| formula | space group | case | method | remark | result | lab value |
|---|---|---|---|---|---|---|
| Cd₄SnSiO₈ | P2/m | - | LAK | - | hole mass (harmonic mean over directions) 5.859 m_e | - |
| Tl3ClBr2 | P-3m1 | - | PBEsol | - | lowest optical phonon at the zone centre (negative if imaginary) 30.18 cm⁻¹; mean electronic relative permittivity 5.146; long-wavelength refractive index (mean over directions) 2.268 | - |
| Bi2Se3 | Pccn | - | r²SCAN | - | calculated smallest direct gap 1.438 eV | Bi2Se3 (quintuple-layer structure, R-3m): band gap = 0.3 eV (ARPES) |
| layered LiCrO2 | R-3m | -0.8% uniaxial strain along [0001] | rigid-ion Morse (force field) | not the ground state; without LO-TO splitting | highest zone-center phonon frequency 783 cm-1 | unstrained LiCrO2 (R-3m): highest zone-centre phonon = 589 cm⁻¹ (powder, Raman scattering at ambient conditions) |
| Mg3Cu4In | I4/mmm | - | PET-OMat-S (machine-learned potential) | - | lowest optical phonon at the zone centre (negative if imaginary) 68.01 cm⁻¹ | - |
| low quartz (silicon(IV) oxide) | - | +3% [0001]/[112̄0] shear strain | PBEsol | doubtful: the differences between the cells may be largely numerical noise or rounding | mean electron effective mass 0.50 m_e | SiO2 (amorphous): electron mass = 0.5 m_e (film, tunnelling effective mass, thermally grown thin oxide, Fowler-Nordheim tunnelling) |
| triiron tetrasulfide | C2/m | - | r2SCAN+rVV10 | - | net magnetic moment 0.37 μB/atom | Fe3S4 (Fd-3m): saturation moment per atom = 0.5343 μB (powder, 5 K, magnetometry) |
| BaAgAl6 | P4/mmm | - | MS2 | - | density of states within about 0.2 eV of the Fermi level 0.278 states/eV per atom | - |
| L12 Ni3Fe | Pm-3m | - | r²SCAN | - | bulk modulus 212 GPa | - |
| PbCrF₆ | Fm3̄m | - | r²SCAN | doubtful: the run may have ended in a false, metastable or unconverged electronic or spin state | calculated band gap 0.00 eV | - |
| FeIr2 | C2/m | spins 120° spiral | LDA | - | largest spin moment on one atom 1.238 μB | - |
| monoclinic niobium(IV) telluride | C2/m | - | rev-vdW-DF2 | - | density of states within about 0.4 eV of the Fermi level 0.429 states/eV per atom | - |
| ZrSPo | Pnma | - | r2SCAN+D3(BJ) | - | shear modulus (Hill average) 16.62 GPa; Young's modulus (Hill average) 41.82 GPa; Poisson's ratio (Hill average) 0.258 | - |
| cubic SrNbO₃ | - | at a pressure of 5 GPa | LAK | - | density of states within about 0.2 eV of the Fermi level 0.238 states/eV per atom | - |
| cinnabar cadmium(II) telluride | P3₁21 | +2.4% [112̄0]/[0001] shear strain | Stillinger-Weber (force field) | - | energy relative to the unstrained cell 0.122 meV/atom; shear stress -0.004 GPa | - |
| Nb₅O₂ | I4/mmm | - | HSE06+D3(BJ) | without LO-TO splitting | highest zone-center phonon frequency 492 cm-1 | - |
| MAX-phase niobium gallium carbide | - | ε_[0001] = +1%, uniaxial | BEEF-vdW | - | density of states within about 0.2 eV of the Fermi level 0.446 states/eV per atom; energy relative to the unstrained cell 0.876 meV/atom; uniaxial stress, positive in tension 1.925 GPa | - |
| Li₄SnSiS₆ | Cm | - | PET-OMat-S (machine-learned potential) | without LO-TO splitting | highest zone-center phonon frequency 558 cm-1 | - |
| Tl₂ZnF₄ | I4/mmm | biaxially strained by +2% in the (001) plane, cell otherwise fixed | HSE06 | - | mean distance to the nearest neighbour 2.296 Å; shortest distance from Tl to its first shell of neighbours 2.943 Å; longest distance from Tl to its first shell of neighbours 3.076 Å | - |
| Cu₃VS₃Te | R3m | - | PBEsol | - | mean electron effective mass 1.55 m_e | - |
| Y3MoSe6 | R-3 | - | HSE06 | doubtful | largest spin moment on one atom 2.450 μB | - |
| alpha-UB₂C | - | - | r²SCAN | - | density of states within about 0.2 eV of the Fermi level 1.057 states/eV per atom | - |
| TaWMo₂Se₈ | P6̄m2 | - | GFN1-xTB (tight binding) | doubtful: it relaxed to a cell whose proportions differ from the given one's by over 8%; without LO-TO splitting | highest zone-center phonon frequency 300 cm-1 | - |
| Ti2MoTe6 | P-6m2 | on the lattice of W2MoTe6 | rev-vdW-DF2 | - | density of states within about 0.2 eV of the Fermi level 0.527 states/eV per atom | - |
| Fe2Co2Ni5 | C2/m | - | MEAM (force field) | - | lowest optical phonon at the zone centre (negative if imaginary) 170.0 cm⁻¹ | - |
| Ba₂TiTaO₆ | Fm3̄m | at a pressure of 1.5 GPa | PBEsol | - | volume 13.0 Å³/atom | - |
| Ta2Mn3Co | R-3m | - | OFR2 | - | calculated band gap 0.00 eV | - |
| murdochite-type Mg₆MnO₈ | - | [001] axis strained by +1%, remaining dimensions unchanged | PBEsol | doubtful: the differences between the cells may be largely numerical noise or rounding | orbital moment of the most magnetic element -0.016 μB | - |
| HfZrTa₆Ge₄ | Amm2 | - | HSE06 | doubtful: it includes the strain energy of another functional's geometry | formation energy -0.54 eV/atom | - |
| dysprosium(III) oxide | P3̄m1 | - | PBEsol | - | density of states within about 0.2 eV of the Fermi level 2.358 states/eV per atom; spin polarisation near the Fermi level -100 %; largest spin moment on one atom 4.827 μB | - |
| Cu₄ZnGe | P1̄ | - | PET-OMat-S (machine-learned potential) | - | volume 13.0 Å³/atom | - |
| TaZnTl₂ | P4/mmm | - | WC | doubtful: it includes the strain energy of another functional's geometry | formation energy 0.57 eV/atom | - |